First-principles data

## C₂₈H₂₀F₄N₆ [P2₁/m], at 3 GPa
HISS results
calculated band gap: 0.2 eV
expt.: C28H20F4N6 (P21/m) at ambient pressure: optical gap = 0.81 eV (optical charge-transfer band)

## Cu₄LiPt₇ [Pmm2], on the lattice of Ni7LiCu4
HSE06 hybrid DFT results
calculated band gap: 0.0 eV

## Al₂Sr₆O [Fm3̄m], on the lattice of Sr6In2O
TM results
calculated band gap: 0.0 eV

## SnSSe, isolated sheet
r2SCAN meta-GGA results
calculated band gap: 1.3 eV

## stannic sulfide [P2₁/c]
GW (G₀W₀@r2SCAN) results
calculated band gap: 3.2 eV
expt.: SnS2 (P-3m1): band gap = 2.17 eV

## PdIr₃La₂Si₄ [P4̄m2]
HSE06 hybrid DFT results
calculated band gap: 0.0 eV

## CsKInBi [R3m], at 0.5 GPa
HSE06 hybrid DFT results
calculated band gap: 0.7 eV

## Pb6SSeTe4 [Cm], -2% biaxial strain in the (100) plane
PBE0 results
calculated band gap: 1.5 eV

## Mn₂CaRb₂Te₄ [C2/m]
HSE06 hybrid DFT results
calculated band gap: 2.8 eV

## Ti₂TaO₆ [P3̄1c]
DFT (PBEsol) results
calculated band gap: 0.0 eV

## carbon diselenide [P4₂/mnm], started as P42/mnm
DD-r2SCANH results
calculated band gap: 4.6 eV

## Ni2V2Si3Ge [P4mm]
DFT (PBEsol) results
calculated band gap: 0.0 eV

## C₆H₅NO₃ [P2₁/m], at 2 GPa
DFT-LDA results
calculated band gap: 2.5 eV

## NbTi₂SiGe₅ [C2], at 8 GPa
HSE06 hybrid DFT results
calculated band gap: 0.0 eV

## Gd₂CN₂O₂ [P3̄m1], +0.8% biaxial strain in the (0001) plane
HSE06 hybrid DFT results
calculated band gap: 4.9 eV

## CdCu₂SiS₄ [C2]
M11 results
calculated band gap: 7.4 eV
expt.: CdCu2SiS4 (orthorhombic, Pmn21): band gap = 2.45 eV